Calculated properties

| crystal | space group | system | measured | method | remark | volume [Å³ per atom] |
|---|---|---|---|---|---|---|
| α-AgGaO2 | R-3m | -1.5% uniaxial strain along [1-100] | unstrained AgGaO2 (Pna21): volume = 13.59 Å³/atom (293 K, diffraction) | BLYP+D3(BJ) | - | 12 |
| NaH (sodium hydride) | R3m, No. 160 | - | NaH (Fm-3m): volume = 14.53 Å³/atom (diffraction) | MS1 | - | 14 |
| Zr<sub>3</sub>PtS<sub>4</sub>Se<sub>4</sub> | P3m1, No. 156 | - | - | r2SCAN+D3(BJ) | - | 23 |
| Ba<sub>2</sub>HfS<sub>2</sub>Te<sub>2</sub> | I4/mmm, No. 139 | - | - | PET-OMat-S (machine-learned potential) | - | 32 |
| InGa<sub>5</sub>Sb<sub>6</sub> (indium gallium antimonide) | R3, No. 146 | - | - | rMS-RPBEl | - | 30 |
| I | P2/c, No. 13 | - | I (Cmce): volume = 42.63 Å³/atom (diffraction) | LDA | - | 38 |
| CMo<sub>2</sub> | P-3m1, No. 164 | (10-10) in-plane biaxial strain of -0.75% | - | PET-OMAD-S (machine-learned potential) | - | 12 |
| Sr<sub>4</sub>GeS<sub>5</sub> | I4, No. 79 | - | - | TM | doubtful: the cell isn't fully relaxed | 26 |
| HgMg<sub>3</sub>O<sub>4</sub> (mercury magnesium oxide) | P-4m2, No. 115 | - | - | optB88-vdW | - | 14 |
| BI<sub>3</sub> | P6<sub>3</sub>/m, No. 176 | at 6 GPa | BI3 (P63/m) at ambient pressure: volume = 38.48 Å³/atom (diffraction) | r2SCAN+D3(BJ) | - | 29 |
| anatase TiO<sub>2</sub> | - | - | volume = 11.36 Å³/atom (diffraction) | PBEsol | - | 11 |
| CsCaP (cesium calcium phosphide) | P4/nmm, No. 129 | - | - | PBEsol | - | 33 |
| KMgVO<sub>4</sub> (potassium magnesium vanadium oxide) | Cmcm, No. 63 | - | - | PET-OMAD-S (machine-learned potential) | - | 13 |
| Ti-Nb compound TiNb<sub>4</sub> | Fmmm, No. 69 | - | - | SOGGA | - | 17 |
| Zr<sub>6</sub>N<sub>2</sub>O | P-31m, No. 162 | - | - | r2SCAN | - | 16 |
| B<sub>2</sub>AsSb | R3m, No. 160 | uniaxial strain ∥ [1-100]: +1.5% | - | PET-MAD-S 1.6 (machine-learned potential) | - | 16 |